Calculated properties

At the HSEsol level, monoclinic Si6Ge5C [Cm, #8] shows a calculated lowest direct band-gap energy E_dir of 0.966 eV. At the r2SCAN+rVV10 level, hexagonal Au2Nb3S6Te [P-62m, #189] shows a density of states within about 0.4 eV of the Fermi energy of 0.382 states/eV per atom. According to PBE+D3(BJ), orthorhombic Ga2AlSb3 [Imm2, #44] (remark: without LO-TO splitting) has an ω_max(Γ) of 318 cm⁻¹. At the LAK level, tetragonal TiTaRu2 [P4/mmm, #123] shows a density of states within about 0.2 eV of the Fermi energy of 0.626 states/eV per atom and an average vF of 3.521 10⁵ m/s. According to GGA-PBEsol, orthorhombic scandium monogermanide [Cmcm, #63] (biaxially strained by -0.5% in the (100) plane) has a density of states within about 0.2 eV of the Fermi energy of 0.496 states/eV per atom, an average vF of 4.461 10⁵ m/s, a strain energy of 0.678 meV per atom and a mean biaxial stress (tension positive) of -0.980 GPa. According to GGA-PBE, tetragonal PtCoNiAl [P4mm, #99] (in the TiCoNiAl lattice) has a c-axis Drude plasma frequency of 3.016 eV, a bulk resistivity × MFP, directional mean of 11.30 10⁻¹⁶ Ω m², a ρλ figure of merit for basal-plane transport of 9.531 10⁻¹⁶ Ω m² and a ρ0λ along c of 18.01 10⁻¹⁶ Ω m². At the GGA-PBEsol level, hexagonal chromium nitride [P63mc, #186] (in the MoN lattice) (remark: doubtful) shows a density of states within about 0.4 eV of the Fermi energy of 0.759 states/eV per atom. At the PBE+D3 level, hexagonal GaBNP [P-6m2, #187] (in the AlBNP lattice) shows a calculated band gap Eg of 0.36 eV. At the GGA-PBEsol level, orthorhombic ordered W0.5Mo0.5O3 [Imma, #74] (under 1.5 GPa) shows a calculated band gap Eg of 0.16 eV. According to GGA-PBE, trigonal Ge2Au2Te5 [P-3m1, #164] (P-3m1 ordering, 0% unlike pairs) (remark: doubtful: it includes the strain energy of another functional's geometry) has a relative energy vs. the P-3m1 ordering with 29% heteroatomic pairs of 2.522 meV per atom. According to GGA-PBEsol, orthorhombic Co2NiPt2CuAl6 [Pmm2, #25] (+2.4% uniaxial strain parallel to [001]) has a length of lattice vector a of 3.048 Å, a unit-cell parameter b of 4.070 Å, a cell parameter along the c axis of 12.42 Å, a density of 8.535 g/cc, a mean nearest-neighbour distance of 2.511 Å and a minimum first-shell distance around Co of 2.461 Å. At the PET-OMat-S (machine-learned potential) level, YBaCuRuO5 [P4mm] (-0.8% biaxial strain in the (001) plane) shows a volume of 13.2 Å3/atom. According to r²SCAN, hexagonal rhenium diboride has an E_form of -0.44 eV/atom. At the GGA-PBE level, AlAsO4 [P3221] shows an E_form of -1.91 eV/atom. Measurements on AlAsO4 (P3221) find a formation enthalpy of -1431.1 kJ/mol (298.15 K). According to SCAN, hcp magnesium (under 4 GPa) has a volume of 20.6 Å3/atom. Experiment gives Mg (P63/mmc) at ambient pressure a volume of 23.24 Å³/atom (diffraction). At the GGA-PBEsol level, TaMoGeSi3 [Amm2] (-0.75% biaxial strain in the (001) plane) shows a maximum distance from Mo to its first-shell neighbors of 2.694 Å and a strain component in the direction normal to (001) of 0.331 %. According to PET-OMat-S+D3(BJ) (machine-learned potential), rhombohedral C3Si3N8 [R3, #146] has a B0 of 224 GPa. According to GFN1-xTB (tight binding), trigonal ordered Sn0.5Ge0.5 [P3m1, #156] (biaxially strained by +2% in the (0001) plane) has a strain energy of 6.990 meV per atom and a mean biaxial stress (tension positive) of 1.933 GPa. At the GW (G0W0 from PBE) level, monoclinic SnGe3SSe3 [Pm, #6] (under 4 GPa) shows a calculated band gap Eg of 0.43 eV. At the EAM (force field) level, orthorhombic MgAgCu [Imma, #74] shows a GH of 27.47 GPa and a Young's modulus E in the Hill approximation of 74.11 GPa. According to GGA-PBEsol, orthorhombic Ag5AuSn2 [Amm2, #38] has a density of states within about 0.2 eV of the Fermi energy of 0.268 states/eV per atom. At the GGA-PBEsol level, rhombohedral ordered Ga0.5Al1.5O3 [R-3, #148] shows a B0 of 192 GPa. At the LAK level, Ge5C [P-62m] (remark: doubtful: so small a gap may close between the k-points) shows a calculated band gap Eg of 0.05 eV. According to PET-OMAD-S (machine-learned potential), LaSc3N4 [Cmmm] has a volume of 12.9 Å3/atom.